Simulation summary

Within OFR2, Al3Fe2Mn in Cmmm, orthorhombic is found to have a volume of 11.9 Å³/atom.
Within GGA-PBEsol, fluorite-type MgF2 in Fm-3m is found to have a volume of 10.0 Å³/atom. As measured, MgF2 (P42/mnm) has a volume of 10.87 Å³/atom (diffraction).
Within r²SCAN, SnO2 in I4/m is found to have a volume of 15.2 Å³/atom. Measurements on SnO2 (P42/mnm) find a volume of 11.92 Å³/atom (diffraction).
Within B3PW91, BrCa4ClH6 in C2/m, monoclinic (uniaxially strained by +3% along [010]) is found to have a theoretical smallest direct gap of 3.174 eV.
C2Ca in I4/mmm, tetragonal (at 4 GPa) was studied in r²SCAN, where its theoretical band gap equals 1.24 eV.
Within GGA-PBEsol, CdAlCl5 in Immm is found to have a mean electron effective mass of 0.25 m_e.
Within PET-OMAD-S+D3(BJ) (machine-learned potential), AsSbSe4 in P-1, triclinic is found to have a bulk modulus of 35 GPa.
Within r²SCAN, Cd6SSe6Sn in R3m, rhombohedral is found to have a volume of 23.1 Å³/atom.